DFT results

crystal; symmetry; system; functional; remark; result; expt.
tetragonal In2O3; P-4m2, #115; keeping the Gd2O3 lattice; SevenNet-l3i5 (machine-learned potential); -; lowest Γ-point phonon frequency excluding acoustic modes (imaginary reported as negative) -164.5 cm-1; -
monoclinic Mn5SbO12; C2/m, #12; (001) in-plane biaxial strain of +2.4%; PBE+D3(BJ); -; "unit-cell parameter a 5.220 angstrom; lattice parameter b 9.042 angstrom; cell parameter along the c axis 9.042 angstrom; density 4.666 g/cm³; avg. NN distance r_NN 1.962 angstrom; distance from oxygen to the closest atom in its first coordination shell 1.952 angstrom"; -
monoclinic Nb3W3C2N4; Cm, #8; (001) in-plane biaxial strain of +2.25%; r²SCAN; doubtful; elastic strain energy 22.70 meV per atom; -
PbGeS2; Pmc21; -1.5% uniaxial strain along [100], other dimensions held; rev-vdW-DF2; -; electron effective mass m* 0.32 m_e; -
InAlSb2; P-4m2; +1% uniaxial strain along [100], other dimensions held; GGA-PBEsol; -; "avg. NN distance r_NN 2.724 angstrom; distance from aluminum to the closest atom in its first coordination shell 2.693 angstrom; longest Al bond length in the first coordination shell 2.701 angstrom"; -
trigonal HgZnTe2; P3m1, #156; -; GGA-PBEsol; -; "density 6.911 g/cm³; avg. NN distance r_NN 2.703 angstrom; unit-cell parameter a 4.447 angstrom; cell parameter along the c axis 21.93 angstrom; mean Hg-site bond distance (CN = 4) 2.791 angstrom"; -
zinc blende ZnS; -; -; DFT-LDA; -; average volume per atom 18.7 Å3/atom; volume 19.84 Å³/atom (diffraction)
tetragonal AgCuAl4; P4/mmm, #123; -; MACE-MPA-0 (machine-learned potential); without LO-TO splitting; maximum zone-center phonon frequency (no LO-TO splitting) 291 cm-1; -
InS; -; sheet; HSE06@PBE; -; calculated band-gap energy 2.42 eV; -
CsCl-type CsH; -; -; GGA-PBE; -; "density 3.878 g/cm³; avg. NN distance r_NN 3.340 angstrom; unit-cell parameter a 3.856 angstrom; mean H-site bond distance (CN = 8) 3.340 angstrom"; "a = 3.82 Å (powder, 100 K); CsH (Fm-3m): density 3410 kg/m³ (298 K)"
cotunnite HfO2; Pnma; -1.5% biaxial strain in the (100) plane; HSE06@PBE; -; calculated smallest direct gap 4.976 eV; unstrained HfO2 (phase not stated): smallest direct gap 5.9 eV
rhombohedral WReS2Se2; R3m, #160; -; PBE+D3(BJ); -; average volume per atom 18.5 Å3/atom; -
tetragonal YH2F; P4/mmm, #123; -; vdW-DF-C09; -; "Voigt–Reuss–Hill shear modulus 19.75 GPa; E_Hill 52.16 GPa; elastic constant C11 103.0 GPa; elastic constant C12 4.02 GPa; elastic constant C13 6.58 GPa"; -
tetragonal TaAl; P4/mmm, #123; -; PET-MAD-S 1.6 (machine-learned potential); -; average volume per atom 16.5 Å3/atom; -
trigonal HfTiS4; P-3m1, #164; -; r2SCAN+D3(BJ)-ATM; -; "elastic constant C33 36.36 GPa; elastic constant C44 10.60 GPa; Poisson's ratio (Voigt–Reuss–Hill average) 0.212"; -
Ti3Nb3Al2C4; P3m1; +1% uniaxial strain along [11-20]; PET-MAD-S 1.6 (machine-learned potential); -; average volume per atom 13.0 Å3/atom; -
orthorhombic InGa2N3; Imm2, #44; -; PET-OMat-S (machine-learned potential); -; ΔE_f -0.30 eV atom⁻¹; -
HfW2TiO8; P2/m; -1.2% biaxial strain in the (001) plane; r²SCAN; -; average volume per atom 11.3 Å3/atom; -
rhombohedral EuCu5In; R-3m, #166; -; PBE+U; -; maximum atom-resolved spin moment 6.710 Bohr magnetons; -
monoclinic InGa2Al3As6; Cm, #8; -; GGA-PBEsol; -; "density 4.588 g/cm³; avg. NN distance r_NN 2.465 angstrom; unit-cell parameter a 13.46 angstrom; lattice parameter b 4.059 angstrom; cell parameter along the c axis 11.49 angstrom; angle β between the conventional lattice vectors a and c 115.2 degrees"; -
monoclinic Sr2CP2Cl2; C2/m, #12; -; PET-OMat-S+D3(BJ) (machine-learned potential); -; ΔE_f -1.28 eV atom⁻¹; -
NaCl-type LiH; -; +3% [110] uniaxial strain, lateral dimensions fixed; DFT-LDA; -; "elastic strain energy 2.332 meV per atom; σ (uniaxial, tension positive) 3.131 GPa"; -
orthorhombic Nb2ZrTiO8; Pmm2, #25; -; GGA-PBE; -; maximum atom-resolved spin moment 0.508 Bohr magnetons; -
tetragonal YInN2; P4/nmm, #129; -; DFT-LDA; -; calculated band-gap energy 0.58 eV; -